Computed values

[MACE-MPA-0+D3(BJ) (machine-learned potential)] CdCaI4 [C2/m], neutral point defect O_i, vs. pure elements, 36 atoms/cell: defect formation energy = -0.94 eV
[HSE] SnCdYb [P-62m]: calculated bandgap energy = 0.00 eV [experiment: band gap 0 eV (a metal, no gap)]
[PET-OMat-S (machine-learned potential)] SnPbSi4CGe5 [R3] (remark: doubtful: the cell and its end members may not have kept one structure): enthalpy of mixing ΔH_mix from the R3 end members Sn2Si4CGe5 and Pb2Si4CGe5 = 26.53 meV/atom
[r²SCAN] Ga2TeS, two-dimensional crystal: unit cell dimension a = 3.855 Å, z_max − z_min of the atomic positions = 4.738 Å